First-principles data

TaVO5 (Pm), pressure: 12 GPa
functional: LDA
cell volume per atom: 10.6 Å^3/atom
experiment: TaVO5 (Pnma) at ambient pressure: volume 16.19 Å³/atom (diffraction)

ScGeBi3S7 (P3m1)
functional: rev-vdW-DF2
conduction-band effective mass: 0.24 m₀

PbCdSSe (P-6m2)
functional: r2SCAN+D3(BJ)
remark: doubtful: it includes the strain energy of another functional's geometry
E_form: -0.47 eV atom⁻¹

fluorite-type CoSi2, -2% (001) biaxial strain
functional: r²SCAN
lowest zone-center optical phonon frequency (negative if imaginary): 321.5 cm-1

tausonite (SrTiO3), +1.5% (001) biaxial strain
functional: rigid-ion Morse (force field)
strain energy per atom: 4.144 meV per atom
mean biaxial stress (tension positive): 3.580 GPa

hexagonal GaS
functional: PBEsol+D3(BJ)
lowest zone-center optical phonon frequency (negative if imaginary): 28.43 cm-1

FeCoSi (P-3m1), -1.2% (0001) biaxial strain
functional: PET-OMat-S (machine-learned potential)
cell volume per atom: 10.7 Å^3/atom

Ba3Al2ZrO8 (Cm), same cell size and shape as Ba3Al2TiO8
functional: PBE+U
theoretical direct band gap: 3.451 eV